First-principles data

Crystal  Space group  Case  Functional  Remark  Result  experiment
BiSbSTe2  -  2D sheet  SevenNet-l3i5+D3(BJ) (machine-learned potential)  -  lowest optical phonon at the zone centre (negative if imaginary) 38.00 cm⁻¹  -
monoclinic H4MnO2BrCl  No. 8  uniaxial ε_[010] = +1.5%, ε⊥ = 0  PBE  doubtful  hole mass (harmonic mean over directions) 2.057 m_e  -
monoclinic Rb2Cu2Cl3Br3  No. 8  same cell size and shape as Cs2Cu2Cl3Br3  SCAN  -  net moment 0.20 μB per atom  -
TiWSn4  Fdd2  +4.5% biaxial strain in the (001) plane  PBE  -  density of states within about 0.4 eV of the Fermi level 0.619 states/eV per atom; energy relative to the unstrained cell 46.97 meV/atom; mean in-plane stress, positive in tension 6.826 GPa  -
Cu2As  P4/nmm  -  r²SCAN  -  calculated band gap 0.00 eV  -
monoclinic CoNi3Ge2Si2  No. 6  [001]–[010] shear strain: +6.75%  PET-MAD-S 1.6 (machine-learned potential)  -  energy relative to the unstrained cell 16.77 meV/atom; shear stress 6.327 GPa  -
tetragonal ZrO2  -  under biaxial strain of -1.5% in the (001) plane  MACE-MPA-0 (machine-learned potential)  -  energy relative to the unstrained cell 8.390 meV/atom; mean in-plane stress, positive in tension -7.748 GPa  -
LaCuO3  Pm-3m  started as P4/mmm  PBEsol  -  density of states within about 0.2 eV of the Fermi level 0.226 states/eV per atom; energy relative to the R-3c structure 22.07 meV/atom  -
tetragonal SnCdO2  No. 99  -  r2SCAN+rVV10  -  hole mass (harmonic mean over directions) 0.706 m_e  -
hexagonal ZrTi2  No. 191  under biaxial strain of +0.5% in the (0001) plane  PBEsol  -  volume 18.7 Å³ per atom  -
rutile TiO2  P42/mnm  +2.4% biaxial strain in the (110) plane  GFN1-xTB (tight binding)  -  hole mass (harmonic mean over directions) 0.843 m_e; energy relative to the unstrained cell 11.25 meV/atom; mean in-plane stress, positive in tension 7.718 GPa  unstrained TiO2 (anatase, I41/amd): hole mass = 0.8 m_e (298 K)
trigonal Mg2GeO4  No. 164  -  MACE-MPA-0 (machine-learned potential)  -  elastic constant C44 57.27 GPa  -
monoclinic ordered Sn0.5Si0.125Ge0.375  No. 8  under biaxial strain of -1.5% in the (001) plane  PW91  -  density of states within about 0.2 eV of the Fermi level 0.109 states/eV per atom; energy relative to the unstrained cell 3.899 meV/atom; mean in-plane stress, positive in tension -1.432 GPa  -
monoclinic ordered Sn0.5Si0.5O2  No. 4  under biaxial strain of +1.6% in the (100) plane  PBE  -  energy relative to the unstrained cell 0.936 meV/atom; mean in-plane stress, positive in tension 0.657 GPa  -
Os4GeSi3  R3  -3% biaxial strain in the (11-20) plane  PBE  doubtful: the gap is so narrow that the bands may be inverted  hole mass (harmonic mean over directions) 1.122 m_e  -
B1 SiC  -  -  LDA  -  density of states within about 0.2 eV of the Fermi level 0.139 states/eV per atom; energy relative to the R3m structure 663.6 meV/atom  -
hexagonal Hf3Al3C5  No. 194  +2% (10-10) biaxial strain, out-of-plane dimension fixed  PBE  -  density of states within about 0.4 eV of the Fermi level 0.086 states/eV per atom; energy relative to the unstrained cell 13.83 meV/atom; mean in-plane stress, positive in tension 8.901 GPa  -
tetragonal PrBiTe2Cl2  No. 99  -  PBE+D3(BJ)  -  lattice constant a 4.460 Å; lattice constant c 8.245 Å; density 6.846 g/cm³; mean distance to the nearest neighbour 2.921 Å  -
monoclinic Cs4SnTeS3  No. 9  -  r²SCAN  doubtful: it includes the strain energy of another functional's geometry  energy of formation -1.13 eV per atom  -
trigonal MoSiC2  No. 156  at a pressure of 8 GPa  PET-OMAD-S (machine-learned potential)  -  volume 11.0 Å³ per atom  -
t-HfO2  -  -  AM05  -  bulk modulus 206 GPa  HfO2 (PbCl2 type, Pnma): bulk modulus = 340 GPa
fcc Ti  -  -  PBE  -  density of states within about 0.2 eV of the Fermi level 1.731 states/eV per atom; mean Fermi velocity 3.358 10⁵ m/s; shear modulus (Hill average) 36.91 GPa; Young's modulus (Hill average) 99.54 GPa; elastic constant C11 134.3 GPa; elastic constant C12 96.91 GPa  Ti (hexagonal, P63/mmc): shear modulus = 44 GPa; Ti (α, P63/mmc): Young's modulus = 105 GPa (commercially pure)
rhombohedral SnSi3CGe3  No. 160  -  GFN1-xTB (tight binding)  -  bulk modulus 91 GPa  -
pyrochlore-type La2Zr2O7  -  -  PET-OMAD-S (machine-learned potential)  -  volume 14.5 Å³ per atom  volume = 14.35 Å³/atom (diffraction)